First-principles data

| Formula | Symmetry | Case | Theory | Remark | Vacuum work function [eV] | experimental value |
|---|---|---|---|---|---|---|
| AlInN2 | R-3m | (11-20) surface, 7.6 Å film | LDA | - | 4.59 | - |
| Mo | Im-3m | (110) surface, 6.6 Å film | PBEsol | - | 4.79 | work function = 4.95 eV ((110) face) |
| Ga8HfNa (010) surface | C2/m, monoclinic | 9.0 Å film | PBEsol | - | 3.91 | - |
| CuCoSi2 | - | film, in (010) orientation,, about 12 Å thick (on the ordered crystal's own axes), with Au for the outermost Cu | r2SCAN | - | 4.22 | - |
| rutile VO2 (100) surface | - | 9.2 Å film | PBE | - | 5.79 | VO2 (P21/c): work function = 4.81 eV |
| beta-LiPb | Pm-3m | (110) surface, 7.6 Å film | PBEsol | - | 3.97 | - |
| Al2Ti (010) surface | Cmmm, orthorhombic | 18.2 Å film | PBE | - | 4.25 | - |
| TiAl3-type Ga3Ta (100) surface | - | 7.7 Å film | PBE | - | 4.43 | - |
| InTe | P63/mmc | (10-10) surface, 15.0 Å film | PBE | - | 4.60 | - |
| Si2CGe (11-20) surface | P3m1, trigonal | 5.2 Å film | PBEsol | - | 4.94 | - |
| PbO | - | substitutional aluminum on the lead site in a sheet, 6.25% Al | PBEsol | - | 2.26 | - |
| Hf4ZrS10 | - | As substituting for S (site 3 of 3) in a sheet, 5% As | HSE06 | doubtful: the cells may be in different spin or electronic states, so their differences needn't come from the stated change | 6.31 | - |